DFT results

Au3Zn [#123] by vdW-DF-cx → formation enthalpy -0.12 eV atom⁻¹
Li3Tl [#225], (111) in-plane biaxial strain of +0.5% by MS1 → average volume per atom 18.0 Å³ per atom [observed: unstrained Li3Tl (Fm-3m): volume = 18.55 Å³/atom (diffraction)]
AgGaScSn [#47] by DFT (PBEsol) → isotropic Poisson ratio (VRH) 0.299, polycrystalline longitudinal elastic wave velocity vl 4.335 km/s, shear sound speed (polycrystalline) 2.320 km/s, elastic Debye temperature θD 289.6 K
Cs2S2Se2Sn2Sr [#12] by DFT (r2SCAN) (remark: without LO-TO splitting) → highest phonon wavenumber at q = 0 (without LO–TO splitting) 283 1/cm
I6RhTlZn [#149] by revPBE0 → minimum optical phonon frequency ω_min at the Γ point (imaginary modes negative) 11.36 1/cm
HfS5SeSn2 [#156] by HSE06+D3(BJ) → average electron effective mass 0.51 mₑ
InGaAlAs3 [C2221] by hybrid DFT (HSE06) → average volume per atom 24.6 Å³ per atom
CoFe2Rh6Zr3 [#12] by DFT (r2SCAN) (remark: not the ground state; doubtful) → average volume per atom 15.2 Å³ per atom
Al2Cr3Fe2Re [#69] by DFT (r2SCAN) → D(E) averaged from about 0.4 eV below to about 0.4 eV above EF 0.853 states/eV per atom, polycrystalline shear modulus in the Voigt-Reuss-Hill approximation 137.5 GPa, aggregate Young's modulus Y (VRH) 348.4 GPa, highest phonon frequency at q = 0 for the cell used in the calculation 443.6 1/cm, isotropic Poisson ratio (VRH) 0.267, polycrystalline longitudinal elastic wave velocity vl 6.998 km/s
GeO4Si [#65] by hybrid DFT (HSE06) → calculated energy band gap 5.26 eV
NWZr [#74] by DFT-LDA → formation enthalpy -0.95 eV atom⁻¹
Ca2Sb [#129] by optB88-vdW → average volume per atom 30.9 Å³ per atom [observed: Ca2Sb (I4mm): volume = 30.04 Å³/atom (diffraction)]
IrRhSe6Sr [#149] by AM05 → D(E) averaged from about 0.2 eV below to about 0.2 eV above EF 0.384 states/eV per atom
As4Be2SiSn [#82], (110) in-plane biaxial strain of -1.6% by DFT (PBEsol) → minimum optical phonon frequency ω_min at the Γ point (imaginary modes negative) 87.55 1/cm
AsLaZr [#129] by DFT (r2SCAN) → formation enthalpy -1.13 eV atom⁻¹
Ca4Ga6O13 [#217] by HSE12s → calculated energy band gap 5.15 eV
MgSr2Zn [#123] by vdW-DF2 → stiffness matrix element C13 14.12 GPa, stiffness matrix element C33 30.55 GPa, stiffness matrix element C44 15.79 GPa, isotropic Poisson ratio (VRH) 0.233, polycrystalline longitudinal elastic wave velocity vl 3.418 km/s, shear sound speed (polycrystalline) 2.016 km/s
Al2Ga2S3Se2Te [#1] by hybrid DFT (HSE06) → calculated energy band gap 2.79 eV
C2Si2Ta3V [#6] by DFT (PBEsol) (remark: without LO-TO splitting) → highest phonon wavenumber at q = 0 (without LO–TO splitting) 713 1/cm
SrMg2Sb2O8 [R-3] by DFT (r2SCAN) → ρ_calc 4.868 g/cm³, average nearest-neighbour interatomic distance 1.990 Å, a 5.182 Å, unit-cell parameter c 22.34 Å, Sb-site bond length averaged over the 4 nearest neighbours 1.881 Å
F3Li2Rb [#71] by DFT (PBEsol) (remark: without LO-TO splitting) → highest phonon wavenumber at q = 0 (without LO–TO splitting) 461 1/cm
Au2KRbSSe [#38] by PET-MAD-S 1.6 (machine-learned potential) → bulk modulus K 16 GPa
CuAu-ordered copper indium sulfide, (001) in-plane biaxial strain of +1% by r²SCAN+D3(BJ) → strain energy Es 0.865 meV atom⁻¹, mean in-plane stress (negative in compression) 0.765 GPa
Hf3O8Sn [#121] by BEEF-vdW (remark: doubtful: the cell and its end members may not have kept one structure) → ΔE_mix vs. P42/nmc HfO2 and P42/nmc SnO2 -8.485 meV atom⁻¹